Computed values

## Mn$_3$NiMgO$_8$ (R$\bar{3}$m)
r2SCAN+U results
ω$_{max}$: 679 1/cm
frequency of the highest longitudinal optical (LO) mode at the Γ point: 666 1/cm
average phonon frequency: 422 1/cm
Debye temp. (from avg. phonon frequency): 810 K
largest frequency gap in the phonon band structure: 0 1/cm
ZPVE: 78.5 meV per atom

## VK$_2$As$_2$ (Ibam)
r2SCAN+rVV10 results
remark: may be too low, without LO-TO splitting
ω$_{max}$: 356 1/cm

## ZrAg$_2$Fr$_2$Se$_4$ (C222)
r2SCAN+rVV10 results
ω$_{max}$: 284 1/cm
frequency of the highest longitudinal optical (LO) mode at the Γ point: 284 1/cm
average phonon frequency: 109 1/cm
Debye temp. (from avg. phonon frequency): 209 K
largest frequency gap in the phonon band structure: 58 1/cm
ZPVE: 20.3 meV per atom

## CoZnGeO$_4$ (P4$_1$22)
r2SCAN+U results
ω$_{max}$: 717 1/cm
average phonon frequency: 374 1/cm
Debye temp. (from avg. phonon frequency): 718 K
largest frequency gap in the phonon band structure: 13 1/cm
ZPVE: 69.6 meV per atom
constant-volume specific heat capacity at 298 K: 0.502 J/g·K

## Tl(NH3)2Cl (#15)
r2SCAN+rVV10 results
ω$_{max}$: 3563 1/cm
frequency of the highest longitudinal optical (LO) mode at the Γ point: 3563 1/cm
average phonon frequency: 1114 1/cm
Debye temp. (from avg. phonon frequency): 2138 K
largest frequency gap in the phonon band structure: 1688 1/cm
ZPVE: 207.2 meV per atom

## denningite-type MnCuTe$_4$O$_{10}$
r2SCAN+U results
ω$_{max}$: 765 1/cm
average phonon frequency: 333 1/cm
Debye temp. (from avg. phonon frequency): 639 K
largest frequency gap in the phonon band structure: 66 1/cm
ZPVE: 62.0 meV per atom
constant-volume specific heat capacity at 298 K: 0.396 J/g·K

## Mg4CdSe5 (P3m1)
r2SCAN+rVV10 results
ω$_{max}$: 338 1/cm
frequency of the highest longitudinal optical (LO) mode at the Γ point: 338 1/cm
average phonon frequency: 178 1/cm
Debye temp. (from avg. phonon frequency): 341 K
largest frequency gap in the phonon band structure: 61 1/cm
ZPVE: 33.1 meV per atom

## CsCl-type RhMg (Pm$\bar{3}$m)
r2SCAN results
ω$_{max}$: 332 1/cm
average phonon frequency: 205 1/cm
Debye temp. (from avg. phonon frequency): 394 K
largest frequency gap in the phonon band structure: 102 1/cm
ZPVE: 38.2 meV per atom
constant-volume specific heat capacity at 298 K: 0.357 J/g·K

## BaSiP$_2$ (C2/c)
r2SCAN+rVV10 results
ω$_{max}$: 512 1/cm
frequency of the highest longitudinal optical (LO) mode at the Γ point: 512 1/cm
average phonon frequency: 237 1/cm
Debye temp. (from avg. phonon frequency): 455 K
largest frequency gap in the phonon band structure: 49 1/cm
ZPVE: 44.1 meV per atom

## primitive tetragonal Rh$_4$YB$_4$
r2SCAN results
ω$_{max}$: 752 1/cm
average phonon frequency: 292 1/cm
Debye temp. (from avg. phonon frequency): 561 K
largest frequency gap in the phonon band structure: 144 1/cm
ZPVE: 54.4 meV per atom
constant-volume specific heat capacity at 298 K: 0.340 J/g·K
expt.: Debye temperature 505 K (calorimetric, low-temperature specific heat)

## GePN$_3$ (P2$_1$)
r2SCAN results
ω$_{max}$: 1341 1/cm
frequency of the highest longitudinal optical (LO) mode at the Γ point: 1341 1/cm
average phonon frequency: 561 1/cm
Debye temp. (from avg. phonon frequency): 1075 K
largest frequency gap in the phonon band structure: 165 1/cm
ZPVE: 104.3 meV per atom

## AgCu$_4$As$_3$O$_{12}$ (C2/c)
r2SCAN results
ω$_{max}$: 876 1/cm
frequency of the highest longitudinal optical (LO) mode at the Γ point: 863 1/cm
average phonon frequency: 365 1/cm
Debye temp. (from avg. phonon frequency): 701 K
largest frequency gap in the phonon band structure: 45 1/cm
ZPVE: 68.0 meV per atom